Simulation summary

## AsNbO4 (P-1), ultrathin sheet, 1 ML
MS-B86bl results
remark: doubtful: it includes the strain energy of another functional's geometry
enthalpy of formation: -1.92 eV atom⁻¹

## Y8SiSe3S4 (R-3m), neutral S vacancy (site 1 of 2), 32-atom cell, from the pure elements
MACE-MPA-0 (machine-learned potential) results
energy of formation: 3.98 eV

## 1T-niobium disulfide, Ta on the Nb site (TaNb), 1 in every 9 substituted
mBEEF results
remark: doubtful: it includes the strain energy of another functional's geometry
ΔE_sub: -0.06 eV

## Cu2Sb2S5, Sn on the Sb site (SnSb) in a sheet, 1 in every 8 substituted
DFT (LDA) results
remark: doubtful: it includes the strain energy of another functional's geometry
ΔE_sub: -0.02 eV

## BaTeS3 (Pnma), Cs substituting for Ba, 1 in 8
hybrid DFT (HSE06) results
ΔE_sub: 3.76 eV

## Pt2NiTe6 (P-31m)
DFT (PBEsol) results
remark: doubtful: two programs disagree under PBEsol
enthalpy of formation: -0.31 eV atom⁻¹

## Fe4Ni3 (R3m)
PET-OMat-S (machine-learned potential) results
minimum optical phonon frequency ω_min at the Γ point (imaginary modes negative): 41.98 cm⁻¹

## VIr3 (P63/mmc), (0001) facet, 8.6 Å thick film
MACE-MPA-0 (machine-learned potential) results
specific surface energy: 2.51 J/m²

## Ti2IrSi2 (C2/m), (010) facet, 7.7 Å thick film
r2SCAN+SOC results
D(E) averaged from about 0.2 eV below to about 0.2 eV above EF: 0.787 states/eV per atom

## Ga3Al2P2As3 (C2)
hybrid DFT (HSE06) results
calculated width of the largest electronic gap close to EF: 2.107 eV
calculated energy of the lowest unoccupied state relative to the highest occupied state: 2.107 eV

## Y10Ga3Sb3 (P-62m), neutral interstitial Ga (Ga_{i}), 32-atom supercell
DFT (r2SCAN) results
largest displacement of a host atom: 0.188 Å

## InAl5Sb5As (Pm)
DFT (r2SCAN) results
enthalpy of formation: -0.29 eV atom⁻¹

## Rh6CuAg7 (Amm2)
DFT (PBEsol) results
enthalpy of formation: 0.17 eV atom⁻¹

## MgAg2GeO4 (I-4), (100) facet, 7.5 Å thick film
DFT (PBEsol) results
specific surface energy: 0.95 J/m²

## PrCu2Si2 (I4/mmm)
MACE-MPA-0 (machine-learned potential) results
enthalpy of formation: -0.59 eV atom⁻¹

## Cu2MnSiS4 (I-42m)
hybrid DFT (HSE06) results
stiffness matrix element C44: 40.06 GPa
largest atomic spin magnetic moment: 4.484 μB
Voigt-Reuss-Hill Poisson ratio ν_VRH: 0.324
longitudinal wave velocity of the polycrystalline aggregate: 5.564 km/s
polycrystalline shear wave velocity: 2.839 km/s
Debye temperature ΘD from the average sound velocity: 356.0 K
experimental value: Cu2MnSiS4 (Pmn21): ordered moment 4.1 μB (for Mn, 2 K, neutron powder diffraction)